crystal & symmetry & system & functional & remark & result & measured \\
\hline
Cd$_3$Be$_3$S$_5$Se & P3m1 & uniaxial strain ∥ [0001]: +1% & DFT (r2SCAN) & - & hole effective mass (harmonic mean over directions) 0.615 m0; strain-induced change in total energy 0.729 meV atom⁻¹; uniaxial stress σ (positive in tension) 1.286 GPa & - \\
2H-tungsten disulfide & - & biaxially strained by +1.5% in the (0001) plane & optB88-vdW & - & hole effective mass (harmonic mean over directions) 0.633 m0; strain-induced change in total energy 7.400 meV atom⁻¹; mean in-plane stress (negative in compression) 4.147 GPa & WS2 (single-layer 2H, P63/mmc): hole mass 0.45 m_e (monolayer, doped, 85 K, ARPES) \\
Hf$_2$PbSiO$_8$ & I$\bar{4}$m2 & - & DFT (PBE) & doubtful & hole effective mass (harmonic mean over directions) 1.519 m0 & - \\
strontium aluminum niobate & P4/mmm & - & DFT (PBEsol) & doubtful & hole effective mass (harmonic mean over directions) 1.215 m0 & - \\
PbZn$_3$S$_4$ & P3m1 & - & DFT (r2SCAN) & - & hole effective mass (harmonic mean over directions) 0.575 m0 & - \\
yttrium chloride & R$\bar{3}$ & at p = 1 GPa & r²SCAN+D3(BJ) & - & hole effective mass (harmonic mean over directions) 1.204 m0 & - \\
Cs3BiSbBr9 & P3m1 & +2.25% shear strain between [11-20] and [1-100] & AM05 & - & hole effective mass (harmonic mean over directions) 0.985 m0 & - \\
CdSnO3 & C2/m & +1.6% biaxial strain in the (100) plane & DFT (PBEsol) & - & hole effective mass (harmonic mean over directions) 2.843 m0; strain-induced change in total energy 2.724 meV atom⁻¹; mean in-plane stress (negative in compression) 2.158 GPa & - \\
BaPbZr$_2$O$_6$ & Cm & - & mBJ & doubtful & hole effective mass (harmonic mean over directions) 1.918 m0 & - \\
Sn$_4$S$_2$SeTe & - & ultrathin sheet & DFT (PBE) & - & hole effective mass (harmonic mean over directions) 0.259 m0 & - \\
pre-perovskite lead titanate & - & - & PBEsol+U & - & hole effective mass (harmonic mean over directions) 1.326 m0 & - \\
Sr2HfZrO6 & I4/m & - & WC & doubtful & hole effective mass (harmonic mean over directions) 2.530 m0 & - \\
Sn$_2$GeSi$_7$ & Cm & biaxially strained by +1% in the (010) plane & DFT (PBE) & doubtful: the gap is so narrow that the bands may be inverted & hole effective mass (harmonic mean over directions) 0.144 m0 & - \\
Zn4GeSiO8 & I-4 & - & mBJ & doubtful & hole effective mass (harmonic mean over directions) 3.382 m0 & - \\
Mg3CdHgSSe4 & Pm & +1.2% biaxial strain in the (001) plane & DFT (PBEsol) & - & hole effective mass (harmonic mean over directions) 0.250 m0; strain-induced change in total energy 1.919 meV atom⁻¹; mean in-plane stress (negative in compression) 1.014 GPa & - \\
B1 potassium iodide & - & - & PBE+SOC & - & hole effective mass (harmonic mean over directions) 0.946 m0 & - \\
NaCl-type strontium selenide & - & +2.4% axial strain along [001] at fixed cross-section & GLLB-SC & - & hole effective mass (harmonic mean over directions) 0.533 m0 & - \\
Ca$_3$AsPO$_8$ & R3m & uniaxial strain ∥ [11$\bar{2}$0]: +2% & DFT (PBEsol) & doubtful & hole effective mass (harmonic mean over directions) 2.672 m0 & - \\
Mg$_2$ZnO$_3$ & P$\bar{3}$m1 & biaxially strained by +2% in the (0001) plane & revTPSS & doubtful & hole effective mass (harmonic mean over directions) 1.080 m0 & - \\
YAl$_3$O$_6$ & C2/m & biaxially strained by -2.4% in the (001) plane & DFT (PBE) & doubtful & hole effective mass (harmonic mean over directions) 1.204 m0 & - \\
Ba2ZrTiO6 & Fm-3m & +1.5% biaxial strain in the (001) plane, other dimensions held & DFT (PBEsol) & doubtful & hole effective mass (harmonic mean over directions) 1.223 m0 & - \\
tin(II) bromide & Pnma & - & rev-vdW-DF2 & doubtful & hole effective mass (harmonic mean over directions) 1.831 m0 & - \\
GeSi$_{11}$ & Pmm2 & uniaxial strain ∥ [010]: +3% & GFN1-xTB (tight binding) & - & hole effective mass (harmonic mean over directions) 0.303 m0; strain-induced change in total energy 7.116 meV atom⁻¹; uniaxial stress σ (positive in tension) 3.366 GPa & - \\
GeSc$_2$TiO$_6$ & R3 & biaxially strained by -1% in the (0001) plane & DFT-LDA & doubtful & hole effective mass (harmonic mean over directions) 4.727 m0 & - \\